Crystal  Symmetry  experimental value  Functional  Result
CuMgMn3O8  C2/m  -  HSE  largest unsigned sphere-projected magnetic moment among manganese sites 2.72 μB; largest unsigned sphere-projected magnetic moment among copper sites 0.76 μB
LiAg2IrF8  P2/m  -  HSE  largest unsigned sphere-projected magnetic moment among iridium sites 0.57 μB; largest unsigned sphere-projected magnetic moment among silver sites 0.31 μB
ZrUSr2O6  P2_1/c, No. 14  -  HSE  largest unsigned sphere-projected magnetic moment among uranium sites 1.66 μB
Cs3LiCr2Cl9  C2/m  -  HSE  largest unsigned sphere-projected magnetic moment among chromium sites 3.15 μB
MgBaF6  C2/m, No. 12  -  HSE  largest unsigned sphere-projected magnetic moment among fluorine sites 0.48 μB
CsHgCrBr6  P312  -  HSE  largest unsigned sphere-projected magnetic moment among chromium sites 2.92 μB
FePO4  Cmcm, No. 63  FePO4 (Pnma): ordered moment 4.15 μB (for Fe, at 2 K, by neutron diffraction, on a powder)  HSE  largest unsigned sphere-projected magnetic moment among iron sites 4.03 μB
C11H10ClCuN3O2  P-1  -  HSE  largest unsigned sphere-projected magnetic moment among copper sites 0.73 μB
VLi2F4  Imma, No. 74  -  HSE  largest unsigned sphere-projected magnetic moment among vanadium sites 2.23 μB
TiCrCeO6  P4_2nm, No. 102  -  HSE  largest unsigned sphere-projected magnetic moment among chromium sites 1.74 μB
Ga2NiCl8  C2/c, No. 15  -  HSE  largest unsigned sphere-projected magnetic moment among nickel sites 1.69 μB
Cs2NbV3F12  R-3m  -  HSE  largest unsigned sphere-projected magnetic moment among vanadium sites 2.15 μB; largest unsigned sphere-projected magnetic moment among niobium sites 0.76 μB
bobjonesite (VO(SO4)·3H2O)  -  -  HSE  largest unsigned sphere-projected magnetic moment among vanadium sites 0.72 μB; largest unsigned sphere-projected magnetic moment among oxygen sites 0.12 μB
BaCa2F7  C2/m  -  HSE  largest unsigned sphere-projected magnetic moment among fluorine sites 0.59 μB
C14H14CuN4O6  P-1, No. 2  -  HSE  largest unsigned sphere-projected magnetic moment among copper sites 0.78 μB
AgGeF6  C2/m  -  HSE  largest unsigned sphere-projected magnetic moment among silver sites 0.67 μB
Ni2ScTe3  P21/m  -  HSE  largest unsigned sphere-projected magnetic moment among nickel sites 1.03 μB
PbNiCo3O8  C2/m  -  HSE  largest unsigned sphere-projected magnetic moment among nickel sites 1.65 μB; largest unsigned sphere-projected magnetic moment among cobalt sites 0.97 μB
CuGa2Cl8  P21/c  -  HSE  largest unsigned sphere-projected magnetic moment among copper sites 0.67 μB
CrMnNaCl6  P-31c, No. 163  -  HSE  largest unsigned sphere-projected magnetic moment among manganese sites 4.51 μB; largest unsigned sphere-projected magnetic moment among chromium sites 2.78 μB
Co5Te4O12Br2  C2/c, No. 15  -  HSE  largest unsigned sphere-projected magnetic moment among cobalt sites 2.60 μB
SnCoMgF6  P312, No. 149  -  HSE  largest unsigned sphere-projected magnetic moment among cobalt sites 2.66 μB
NaUTiO5  C2/c  -  HSE  largest unsigned sphere-projected magnetic moment among uranium sites 0.88 μB
VCaTlCl6  P312, No. 149  -  HSE  largest unsigned sphere-projected magnetic moment among vanadium sites 1.76 μB